First-principles data

Calculations on cesium zinc tin arsenide (Cs2Zn3SnAs4) in C222 with HSE06 hybrid DFT yield a computed electronic band gap of 0.4 eV. Calculations on C13H22O3 in P21 with HSE06 hybrid DFT yield a computed electronic band gap of 6.4 eV. Calculations on rubidium lead zinc fluoride (Rb2PbZnF6) in Fm-3m with HSE06 hybrid DFT yield a computed electronic band gap of 5.5 eV. With HSE06 hybrid DFT, we obtain for LiNd5S8 in I-4 (remark: 4f levels left out) a computed electronic band gap of 2.7 eV. With HSE06 hybrid DFT, we obtain for Rb5I3Br2 in C2/m a computed electronic band gap of 4.9 eV. With HSE06 hybrid DFT, we obtain for lanthanum rhodium fluoride (LaRhF6) in Fm-3m a computed electronic band gap of 4.4 eV. With HSE06 hybrid DFT, we obtain for iron gallium selenide (FeGa2Se4) in I-4 a computed electronic band gap of 2.5 eV. Calculations on BiIn2Se4I in Pnma with HSE06 hybrid DFT yield a computed electronic band gap of 2.1 eV. With r2SCAN meta-GGA, we obtain for Hf6RuRh5 in Cmmm a computed electronic band gap of 0.0 eV. With r2SCAN meta-GGA, we obtain for intermetallic Ba9Al4 in I4/m a computed electronic band gap of 0.0 eV. With HSE06 hybrid DFT, we obtain for Tl3Ge2Br7 in I4/mmm a computed electronic band gap of 1.3 eV. Calculations on Sc4Zr3TaN8 in R-3m with r2SCAN meta-GGA yield a computed electronic band gap of 0.0 eV. With HSE06 hybrid DFT, we obtain for (S8)3(AsI3) in R3m a computed electronic band gap of 2.9 eV. When it is measured, the band gap is 2.31 eV. Calculations on LiTl2GaI4 in P2/m with HSE06 hybrid DFT yield a computed electronic band gap of 1.9 eV. With HSE06 hybrid DFT, we obtain for CsNaLiSb in P21/m a computed electronic band gap of 1.2 eV. With HSE06 hybrid DFT, we obtain for lithium yttrium scandium sulfide (Li2YSc3S6) in C2/m a computed electronic band gap of 0.0 eV. With r²SCAN+U, we obtain for BiCd2FeO6 in P21/c a computed electronic band gap of 0.9 eV. With HSE06 hybrid DFT, we obtain for SbSiTe3 in R-3 a computed electronic band gap of 0.9 eV. Measurements on it find a band gap of 0.6 eV (powder, optical absorption edge). Calculations on EuGeSbO6 in P312 with r2SCAN meta-GGA yield a computed electronic band gap of 0.6 eV. Calculations on K2Ga2O(PO4)2 in P-1 with HSE06 hybrid DFT yield a computed electronic band gap of 5.9 eV. Calculations on cesium rubidium bromide (Cs2RbBr3) in Immm with HSE06 hybrid DFT yield a computed electronic band gap of 5.5 eV. Calculations on intermetallic La6AgAl2 in Immm with r2SCAN meta-GGA yield a computed electronic band gap of 0.0 eV. With HSE06 hybrid DFT, we obtain for sodium indium rhodium oxide (Na4InRh3O8) in R-3m a computed electronic band gap of 3.2 eV. Calculations on barium silver zinc fluoride (BaAg2ZnF6) in P21/c with HSE06 hybrid DFT yield a computed electronic band gap of 3.9 eV. Calculations on Fe5Co6Si in Immm with HSE06 hybrid DFT yield a computed electronic band gap of 0.0 eV. Calculations on CsTl2TiBr6 in C2/m with r²SCAN+U+rVV10 yield a computed electronic band gap of 1.8 eV. Calculations on rhodium niobium sulfide (RhNb3S6) in P6322 with HSE06 hybrid DFT yield a computed electronic band gap of 0.0 eV. Calculations on strontium platinum antimonide (SrPt5Sb2) in Immm with r2SCAN meta-GGA yield a computed electronic band gap of 0.0 eV. Calculations on SrNi(SO4)2 in R-3 with HSE06 hybrid DFT yield a computed electronic band gap of 5.8 eV. With HSE06 hybrid DFT, we obtain for magnesium zinc telluride (MgZn4Te5) in P3m1 a computed electronic band gap of 2.3 eV. Calculations on rubidium hexafluorozirconate in P-3m1 with r2SCAN meta-GGA yield a computed electronic band gap of 7.6 eV. Calculations on promethium terbium indium telluride (PmTb2In3Te6) in C2/m with HSE06 hybrid DFT (remark: 4f levels left out) yield a computed electronic band gap of 0.1 eV.